Calculated properties

Sc2AlIn5 in I4/mmm | PET-OMAD-S (machine-learned potential) | shear modulus (Hill average): 30.12 GPa | Young's modulus (Hill average): 79.39 GPa | highest zone-centre vibration of the computed cell: 220.9 cm⁻¹ | energy of mixing from ScAl3 and ScIn3 in the Pm-3m structure: 28.52 meV/atom | Poisson's ratio (Hill average): 0.318 | longitudinal speed of sound in a polycrystal: 4.072 km/s
TaIrCo2 in P4/mmm | SevenNet-l3i5 (machine-learned potential) | shear modulus (Hill average): 68.98 GPa | Young's modulus (Hill average): 188.8 GPa | elastic constant C11: 342.2 GPa | elastic constant C12: 231.8 GPa | elastic constant C13: 191.8 GPa | elastic constant C33: 272.5 GPa
ordered In0.5Ga0.5N in P3m1, -1% biaxial strain parallel to (0001) | DFT (PBEsol) | shear modulus (Hill average): 71.72 GPa | Young's modulus (Hill average): 187.8 GPa | elastic constant C11: 261.9 GPa | elastic constant C12: 117.6 GPa | elastic constant C13: 98.82 GPa
Sr2AsBr in R-3m | PET-MAD-S 1.6 (machine-learned potential) | shear modulus (Hill average): 19.76 GPa | Young's modulus (Hill average): 48.66 GPa | elastic constant C11: 64.04 GPa | elastic constant C12: 19.17 GPa | elastic constant C13: 17.21 GPa | elastic constant C33: 42.22 GPa
SrAlSiH in P3m1 | DFT (PBEsol) | shear modulus (Hill average): 43.76 GPa | Young's modulus (Hill average): 103.7 GPa | elastic constant C11: 153.0 GPa | elastic constant C12: 42.31 GPa | elastic constant C13: 25.31 GPa
BN in Fmm2, +3% biaxial strain in the (010) plane | rev-vdW-DF2 | shear modulus (Hill average): 94.29 GPa | Young's modulus (Hill average): 216.7 GPa | energy relative to the unstrained cell: 49.66 meV/atom | mean in-plane stress, positive in tension: 27.63 GPa | Poisson's ratio (Hill average): 0.149 [experimental value: BN (F-43m): Poisson's ratio 0.12 (single crystal, dense-aggregate value from single-crystal elastic constants); unstrained BN (cubic, F-43m): shear modulus 405 GPa (polycrystal, 298 K); unstrained BN (hexagonal, P63/mmc): Young's modulus 33.78 GPa (ceramic, 298 K, hot-pressed, perpendicular to pressing)]
Li3Sb in Fm-3m, -1.6% uniaxial strain along [110] | DFT (PBEsol) | shear modulus (Hill average): 28.42 GPa | Young's modulus (Hill average): 67.07 GPa | energy relative to the unstrained cell: 0.842 meV/atom | uniaxial stress, positive in tension: -0.999 GPa | Poisson's ratio (Hill average): 0.180
A-lanthanum(III) oxide, external pressure of 4 GPa | DFT (PBEsol) | shear modulus (Hill average): 50.32 GPa | Young's modulus (Hill average): 134.8 GPa | elastic constant C11: 240.3 GPa | elastic constant C12: 148.8 GPa | elastic constant C13: 102.8 GPa
rock-salt sodium hydride | DFT (PBE) | shear modulus (Hill average): 19.32 GPa | Young's modulus (Hill average): 45.41 GPa | elastic constant C11: 43.97 GPa | elastic constant C12: 12.97 GPa | elastic constant C44: 22.39 GPa | highest zone-centre vibration of the computed cell: 839.6 cm⁻¹
orthorhombic ruthenium ditelluride | DFT (PBEsol) | shear modulus (Hill average): 73.15 GPa | Young's modulus (Hill average): 183.3 GPa | Poisson's ratio (Hill average): 0.253 | longitudinal speed of sound in a polycrystal: 5.054 km/s | transverse speed of sound in a polycrystal: 2.905 km/s
Mo2AsN in P-6m2 | PET-OMAD-S (machine-learned potential) | shear modulus (Hill average): 122.0 GPa | Young's modulus (Hill average): 315.6 GPa | elastic constant C11: 380.4 GPa | elastic constant C12: 157.5 GPa | elastic constant C13: 177.3 GPa | elastic constant C33: 535.4 GPa
WMoC in P3m1 | PET-OMat-S (machine-learned potential) | shear modulus (Hill average): 139.4 GPa | Young's modulus (Hill average): 358.5 GPa | elastic constant C11: 465.1 GPa | elastic constant C12: 148.3 GPa | elastic constant C13: 199.6 GPa | elastic constant C33: 494.0 GPa
ordered Sc0.5In0.5N in P4/mmm, 1:1 superlattice | r2SCAN meta-GGA | shear modulus (Hill average): 126.5 GPa | Young's modulus (Hill average): 312.8 GPa | Poisson's ratio (Hill average): 0.237 | longitudinal speed of sound in a polycrystal: 7.550 km/s | transverse speed of sound in a polycrystal: 4.435 km/s | elastic Debye temperature: 637.1 K
rock-salt cesium chloride in Fm-3m | PET-OMAD-S (machine-learned potential) | shear modulus (Hill average): 6.56 GPa | Young's modulus (Hill average): 17.12 GPa | elastic constant C11: 33.12 GPa | elastic constant C12: 5.31 GPa | elastic constant C44: 3.76 GPa | Poisson's ratio (Hill average): 0.304 [experimental value: CsCl (CsCl type, Pm-3m): Poisson's ratio 0.265 (286 K, Hill average from single-crystal constants, ultrasonic pulse); CsCl (Pm-3m): shear modulus 10 GPa; CsCl (cubic, Pm-3m): Young's modulus 25 GPa (polycrystal, 293 K)]
Nb7Au in Im-3m | GFN1-xTB (tight binding) | shear modulus (Hill average): 49.17 GPa | Young's modulus (Hill average): 130.1 GPa | elastic constant C11: 152.6 GPa | elastic constant C12: 107.7 GPa | elastic constant C44: 82.54 GPa | highest zone-centre vibration of the computed cell: 207.8 cm⁻¹
TiCuAl in I4mm | PET-OMat-S (machine-learned potential) | shear modulus (Hill average): 60.35 GPa | Young's modulus (Hill average): 155.5 GPa | elastic constant C11: 168.0 GPa | elastic constant C12: 92.21 GPa | elastic constant C13: 105.4 GPa | elastic constant C33: 162.1 GPa
B2 YRh | PET-OMAD-S (machine-learned potential) | shear modulus (Hill average): 31.32 GPa | Young's modulus (Hill average): 85.85 GPa | elastic constant C11: 142.4 GPa | elastic constant C12: 94.39 GPa | elastic constant C44: 37.41 GPa | Poisson's ratio (Hill average): 0.370
strontium nitride iodide (Sr2NI) in R-3m | DFT (PBEsol) | shear modulus (Hill average): 27.96 GPa | Young's modulus (Hill average): 69.93 GPa | elastic constant C11: 89.66 GPa | elastic constant C12: 29.67 GPa | elastic constant C13: 24.33 GPa
ordered CsI0.25Br0.75 in Im-3m | PET-OMAD-S (machine-learned potential) | shear modulus (Hill average): 8.41 GPa | Young's modulus (Hill average): 21.09 GPa | highest zone-centre vibration of the computed cell: 83.65 cm⁻¹ | energy of mixing from CsBr and CsI in the Pm-3m structure: 12.15 meV/atom | Poisson's ratio (Hill average): 0.255 | longitudinal speed of sound in a polycrystal: 2.346 km/s
InAlO3 in R3m | DFT (PBE) | shear modulus (Hill average): 86.25 GPa | Young's modulus (Hill average): 223.6 GPa | elastic constant C11: 286.5 GPa | elastic constant C12: 141.8 GPa | elastic constant C13: 121.8 GPa
GaBP2 in R3m, +5.4% [0001]/[1-100] shear strain | DFT (PBEsol) | shear modulus (Hill average): 76.23 GPa | Young's modulus (Hill average): 185.8 GPa | energy relative to the unstrained cell: 10.02 meV/atom | shear stress: 3.676 GPa | Poisson's ratio (Hill average): 0.218 | longitudinal speed of sound in a polycrystal: 7.470 km/s
wurtzite MgS in P63mc | PET-OMAD-S (machine-learned potential) | shear modulus (Hill average): 15.41 GPa | Young's modulus (Hill average): 42.32 GPa | elastic constant C11: 78.72 GPa | elastic constant C12: 48.28 GPa | elastic constant C13: 44.77 GPa | elastic constant C33: 69.58 GPa
NbW in Pm-3m | PET-OMAD-S (machine-learned potential) | shear modulus (Hill average): 62.76 GPa | Young's modulus (Hill average): 171.7 GPa | highest zone-centre vibration of the computed cell: 234.5 cm⁻¹ | energy of mixing from Nb and W in the Im-3m structure: -19.37 meV/atom | Poisson's ratio (Hill average): 0.368 | longitudinal speed of sound in a polycrystal: 4.647 km/s
half-Heusler hafnium nickel tin | PET-OMAD-S (machine-learned potential) | shear modulus (Hill average): 70.10 GPa | Young's modulus (Hill average): 176.7 GPa | elastic constant C11: 234.7 GPa | elastic constant C12: 66.72 GPa | elastic constant C44: 62.10 GPa | Poisson's ratio (Hill average): 0.260 [experimental value: shear modulus 65.9 GPa (half-Heusler, isotropic polycrystal, printed as c44, RUS), Young's modulus 161.1 GPa (half-Heusler, polycrystal, RUS), Poisson's ratio 0.223 (half-Heusler, polycrystal, RUS)]